{"formula": "Y2Pt3Zn", "sg": "R-3m, rhombohedral", "xc": "DFT (PBEsol)", "intrinsic resistivity at 300 K [μΩ-cm]": 25.6}
{"formula": "ordered InAs0.25P0.75", "sg": "Pm-3m, cubic", "xc": "HSE06 hybrid DFT", "calculated band gap [eV]": 0.00}
{"formula": "ZrTiPbO2", "sg": "Cmcm, orthorhombic", "xc": "r2SCAN meta-GGA", "remark": "doubtful", "cell volume per atom [Å^3/atom]": 15.9}
{"formula": "Rb2CaMgSb2", "sg": "P-4m2, tetragonal", "xc": "DFT (PBEsol)", "conduction-band effective mass [m₀]": 0.16}
{"formula": "ordered In0.75Ga0.25P0.75As0.25", "sg": "Cm, monoclinic", "case": "(001)-plane biaxial strain: +2.4%", "xc": "DFT (PBEsol)", "E_strained − E_unstrained [meV/atom]": 9.533, "mean biaxial stress (tension positive) [GPa]": 2.520}
{"formula": "AuScTe2", "sg": "I-42d, tetragonal", "xc": "DFT (PBEsol)", "remark": "doubtful", "average ε_∞": 12.07, "orientationally averaged refractive index in the long-wavelength limit": 3.474}
{"formula": "niobium mononitride", "sg": "I4_1md, tetragonal", "case": "(001)-plane biaxial strain: -2.4%", "xc": "HSE06 hybrid DFT", "calculated band gap [eV]": 0.69, "experimental value": "unstrained NbN (Fm-3m): band gap = 0 eV (a metal, no gap)"}
{"formula": "AlB2-type zirconium boride", "sg": "P6/mmm, hexagonal", "case": "+4.5% shear deformation between [0001] and [1-100]", "xc": "PET-MAD-S 1.6 (machine-learned potential)", "lowest zone-center optical phonon frequency (negative if imaginary) [cm⁻¹]": 393.5}
{"formula": "Sr4AuGa", "sg": "P4/mmm, tetragonal", "xc": "HSE06 hybrid DFT", "remark": "without LO-TO splitting", "highest-frequency Γ mode without LO–TO splitting [cm⁻¹]": 114}
{"formula": "KNa2SbO4", "sg": "I-42m, tetragonal", "case": "with the lattice vectors of RbNa2SbO4", "xc": "r2SCAN meta-GGA", "remark": "without LO-TO splitting", "highest-frequency Γ mode without LO–TO splitting [cm⁻¹]": 709}
{"formula": "Hg2BeSSe2", "sg": "P3m1, trigonal", "xc": "HISS", "calculated direct band gap [eV]": 0.822, "hole effective mass (harmonic mean over directions) [m₀]": 0.257}
{"formula": "HfZnNi", "sg": "I4mm, tetragonal", "xc": "PET-OMat-S (machine-learned potential)", "cell volume per atom [Å^3/atom]": 15.4}